Calculated properties

Q: What does PET-MAD-S 1.6 (machine-learned potential) give for TiMo2VSi4 in Pmm2?
A: The Hill shear modulus is 80.65 GPa, the modulus of elasticity (Hill average) is 209.5 GPa, the Poisson's ratio ν$_{H}$ in the Hill approximation is 0.299, the isotropic aggregate V$_{P}$ is 6.875 km/s, the transverse acoustic velocity v$_{T}$ in polycrystalline form is 3.683 km/s and the θ$_{D}$ from elastic constants is 507.3 K.

Q: What does PET-OMAD-S (machine-learned potential) give for LiInCu$_{4}$ in F$\bar{4}$3m?
A: The Hill shear modulus is 37.60 GPa, the modulus of elasticity (Hill average) is 99.97 GPa, the second-order elastic constant C$_{11}$ is 135.2 GPa, the second-order elastic constant C$_{12}$ is 78.95 GPa, the second-order elastic constant C$_{44}$ is 45.68 GPa and the Poisson's ratio ν$_{H}$ in the Hill approximation is 0.329.

Q: What does SevenNet-0 (machine-learned potential) give for Mo$_{3}$W$_{2}$Ru in P4/mmm?
A: The Hill shear modulus is 26.37 GPa, the modulus of elasticity (Hill average) is 76.67 GPa, the second-order elastic constant C$_{11}$ is 329.9 GPa, the second-order elastic constant C$_{12}$ is 262.7 GPa, the second-order elastic constant C$_{13}$ is 249.8 GPa and the second-order elastic constant C$_{33}$ is 317.1 GPa.

Task: estimate the DFT-PBEsol result for Au2ZnSiTe4 in I-4.
Answer: Hill shear modulus 20.58 GPa, modulus of elasticity (Hill average) 55.18 GPa, second-order elastic constant C$_{11}$ 76.36 GPa, second-order elastic constant C$_{12}$ 49.04 GPa, second-order elastic constant C$_{13}$ 49.19 GPa and second-order elastic constant C$_{33}$ 71.31 GPa

Q: What does DFT-PBEsol give for CuInTe2 in Pmn21?
A: The Hill shear modulus is 18.02 GPa, the modulus of elasticity (Hill average) is 48.16 GPa, the relative energy vs. the I$\bar{4}$2d polymorph is 44.96 meV atom⁻¹, the Poisson's ratio ν$_{H}$ in the Hill approximation is 0.336, the isotropic aggregate V$_{P}$ is 3.471 km/s and the transverse acoustic velocity v$_{T}$ in polycrystalline form is 1.724 km/s.
Experiment gives CuInTe2 (I-42d) a longitudinal speed of sound of 3.52 km/s (at room temperature, by ultrasonic pulse-echo, on a polycrystal) and a transverse speed of sound of 1.853 km/s (polycrystal, 295 K, ultrasonic pulse-echo). Experiment gives CuInTe2 (chalcopyrite, I-42d) a Young's modulus of 64 GPa (ultrasound). Experiment gives CuInTe2 (I-42d) a Poisson's ratio of 0.313.

Q: What does PET-OMat-S (machine-learned potential) give for Ba$_{2}$Ti$_{3}$MnAs$_{4}$O$_{2}$ in Fmmm?
A: The Hill shear modulus is 33.77 GPa, the modulus of elasticity (Hill average) is 85.63 GPa, the highest phonon frequency at q = 0 for the cell used in the calculation is 493.1 cm⁻¹, the Poisson's ratio ν$_{H}$ in the Hill approximation is 0.268, the isotropic aggregate V$_{P}$ is 4.419 km/s and the transverse acoustic velocity v$_{T}$ in polycrystalline form is 2.488 km/s.

Task: estimate the DFT-PBEsol result for tetragonal zirconia (at p = 20 GPa).
Answer: Hill shear modulus 117.9 GPa, modulus of elasticity (Hill average) 311.3 GPa, second-order elastic constant C$_{11}$ 483.4 GPa, second-order elastic constant C$_{12}$ 308.6 GPa and second-order elastic constant C$_{13}$ 134.7 GPa
Experimentally, ZrO2 (baddeleyite, P21/c) at ambient pressure has a shear modulus of 97 GPa. Experimentally, ZrO2 (tetragonal, P42/nmc) at ambient pressure has a Young's modulus of 200 GPa (ceramic).

Q: What does MACE-MPA-0 (machine-learned potential) give for SnHgS$_{2}$ in R$\bar{3}$m?
A: The Hill shear modulus is 9.86 GPa, the modulus of elasticity (Hill average) is 25.15 GPa, the second-order elastic constant C$_{11}$ is 71.91 GPa, the second-order elastic constant C$_{12}$ is 23.92 GPa, the second-order elastic constant C$_{13}$ is 4.63 GPa and the second-order elastic constant C$_{33}$ is 14.00 GPa.

Task: estimate the PET-OMat-S (machine-learned potential) result for La$_{2}$PtAu in R$\bar{3}$m.
Answer: Hill shear modulus 18.66 GPa, modulus of elasticity (Hill average) 50.76 GPa, second-order elastic constant C$_{11}$ 83.30 GPa, second-order elastic constant C$_{12}$ 46.18 GPa, second-order elastic constant C$_{13}$ 51.63 GPa and second-order elastic constant C$_{33}$ 78.87 GPa

Task: estimate the PET-MAD-S 1.6+D3(BJ) (machine-learned potential) result for Ca4Au2AsP in P2/m.
Answer: Hill shear modulus 23.66 GPa, modulus of elasticity (Hill average) 59.11 GPa, Poisson's ratio ν$_{H}$ in the Hill approximation 0.249, isotropic aggregate V$_{P}$ 3.704 km/s, transverse acoustic velocity v$_{T}$ in polycrystalline form 2.140 km/s and θ$_{D}$ from elastic constants 237.2 K

Q: What does PET-MAD-S 1.6 (machine-learned potential) give for Pb$_{3}$Ge$_{5}$ in R3m?
A: The Hill shear modulus is 12.45 GPa, the modulus of elasticity (Hill average) is 33.56 GPa, the second-order elastic constant C$_{11}$ is 51.61 GPa, the second-order elastic constant C$_{12}$ is 24.14 GPa, the second-order elastic constant C$_{13}$ is 29.26 GPa and the second-order elastic constant C$_{33}$ is 67.88 GPa.

Task: estimate the MACE-MPA-0 (machine-learned potential) result for MgLa2ZrO6 in C2/m.
Answer: Hill shear modulus 61.89 GPa, modulus of elasticity (Hill average) 159.8 GPa, Poisson's ratio ν$_{H}$ in the Hill approximation 0.291, isotropic aggregate V$_{P}$ 5.935 km/s, transverse acoustic velocity v$_{T}$ in polycrystalline form 3.224 km/s and θ$_{D}$ from elastic constants 448.1 K